Calculated properties

Task: estimate the DFT-PBEsol result for beta-MoB [Cmcm].
Answer: ρ 8.721 g/cm³, average nearest-neighbour interatomic distance 2.073 Å, unit cell dimension a 3.131 Å, b lattice parameter 8.461 Å, c 3.070 Å and mean Mo-site bond distance (CN = 7) 2.342 Å
In the lab, it shows a density of 8.4 g/cm³ (β) and a = 3.142, b = 8.496, c = 3.072 Å (on the paper's own axes).

Q: What does DFT-PBEsol give for NiCuAl2 [P4/mmm]?
A: The ρ is 5.977 g/cm³, the average nearest-neighbour interatomic distance is 2.515 Å, the unit cell dimension a is 4.114 Å, the c is 2.892 Å and the mean Ni-site bond distance (CN = 12) is 2.643 Å.

Task: estimate the DFT-PBEsol result for C15 Ni₂La [Fd-3m].
Answer: ρ 8.996 g/cm³, average nearest-neighbour interatomic distance 2.705 Å, unit cell dimension a 7.233 Å and mean La-site bond distance (CN = 16) 3.032 Å
Measurements on Ni2La (Fd-3m) find a = 7.312 Å (diffraction).

Task: estimate the DFT-PBEsol result for rocksalt BaTe (+1.5% uniaxial strain parallel to [110]).
Answer: ρ 5.216 g/cm³, average nearest-neighbour interatomic distance 3.472 Å, shortest Ba nearest-neighbour distance 3.472 Å, longest Ba–neighbour distance in the first coordination sphere 3.486 Å and average Poisson strain -0.476 %
In the lab, unstrained BaTe (Fm-3m) shows a density of 5.13 g/cm³ (298 K).

Q: What does DFT-PBEsol give for delta-HfN (ε_biax = -1.2% in the (110) plane)?
A: The ρ is 14.22 g/cm³, the average nearest-neighbour interatomic distance is 2.224 Å, the shortest Hf nearest-neighbour distance is 2.224 Å, the longest Hf–neighbour distance in the first coordination sphere is 2.248 Å and the lattice strain perpendicular to the (110) planes is 0.934 %.
In the lab, unstrained HfN (cubic, Fm-3m) shows a density of 13.84 g/cm³ (theoretical).

Task: estimate the DFT-PBEsol result for MoCoSi₄ [P4/mmm].
Answer: ρ 5.936 g/cm³, average nearest-neighbour interatomic distance 2.387 Å, unit cell dimension a 3.174 Å, c 7.418 Å and mean Co-site bond distance (CN = 14) 2.688 Å

Task: estimate the DFT-PBEsol result for TiPtRuNb [P4mm].
Answer: ρ 11.90 g/cm³, average nearest-neighbour interatomic distance 2.640 Å, unit cell dimension a 2.923 Å, c 7.134 Å and mean Ti-site bond distance (CN = 12) 2.723 Å

Task: estimate the DFT-PBEsol result for TiO [P6₃/mmc].
Answer: ρ 5.671 g/cm³, average nearest-neighbour interatomic distance 2.136 Å, unit cell dimension a 2.747 Å, c 5.721 Å and mean O-site bond distance (CN = 6) 2.136 Å
Measurements on TiO (phase not stated) find a density of 4.88 g/cm³.

Task: estimate the DFT-PBEsol result for ordered In₀.₅Ga₀.₅O [R-3m].
Answer: ρ 7.089 g/cm³, average nearest-neighbour interatomic distance 2.066 Å, unit cell dimension a 2.994 Å, c 19.60 Å and mean In-site bond distance (CN = 2) 2.253 Å

Q: What does DFT-r2SCAN give for CsCl-type RbI?
A: The ρ is 4.048 g/cm³, the average nearest-neighbour interatomic distance is 3.839 Å, the unit cell dimension a is 4.433 Å and the mean Rb-site bond distance (CN = 8) is 3.839 Å.
In the lab, RbI (NaCl type, Fm-3m) shows a density of 3.55 g/cm³.

Task: estimate the DFT-PBEsol result for TiSi₂ [Fm-3m].
Answer: ρ 3.396 g/cm³, average nearest-neighbour interatomic distance 2.547 Å, unit cell dimension a 5.882 Å and shortest Ti nearest-neighbor distance 2.547 Å
In experiments on TiSi2 (orthorhombic, pseudo-tetragonal), the density is 3.85 g/cm³ (X-ray density).

Task: estimate the DFT-PBEsol result for zinc-blende CdS [F-43m] (-3.6% biaxial strain in the (001) plane).
Answer: ρ 4.949 g/cm³, average nearest-neighbour interatomic distance 2.510 Å, shortest S nearest-neighbour distance 2.510 Å, longest S–neighbour distance in the first coordination sphere 2.510 Å and lattice strain perpendicular to the (001) planes 5.052 %
In the lab, unstrained CdS (cubic, F-43m) shows a density of 4.83 g/cm³ (298 K).

Task: estimate the DFT-r2SCAN result for Ti₂ZrVN₂ [Amm2].
Answer: ρ 5.778 g/cm³, average nearest-neighbour interatomic distance 2.063 Å, unit cell dimension a 3.063 Å, b lattice parameter 6.989 Å, c 7.140 Å and mean V-site bond distance (CN = 3) 2.006 Å

Q: What does DFT-PBEsol give for AlIn₂Sb₂As [I-4m2]?
A: The ρ is 5.193 g/cm³, the average nearest-neighbour interatomic distance is 2.669 Å, the unit cell dimension a is 4.428 Å, the c is 18.75 Å and the mean Sb-site bond distance (CN = 4) is 2.736 Å.

Q: What does DFT-PBEsol give for Pt₂Li [Fd-3m]?
A: The ρ is 13.30 g/cm³, the average nearest-neighbour interatomic distance is 2.747 Å, the unit cell dimension a is 7.348 Å and the mean Li-site bond distance (CN = 16) is 3.080 Å.
When Pt2Li (Fd-3m) is measured, a = 7.6 Å (diffraction).

Q: What does DFT-PBEsol give for L12 Au₃Pt?
A: The ρ is 19.84 g/cm³, the average nearest-neighbour interatomic distance is 2.855 Å, the unit cell dimension a is 4.037 Å, the mean Pt–neighbor distance (12 nearest neighbors) is 2.855 Å and the mean Au–neighbor distance (12 nearest neighbors) is 2.855 Å.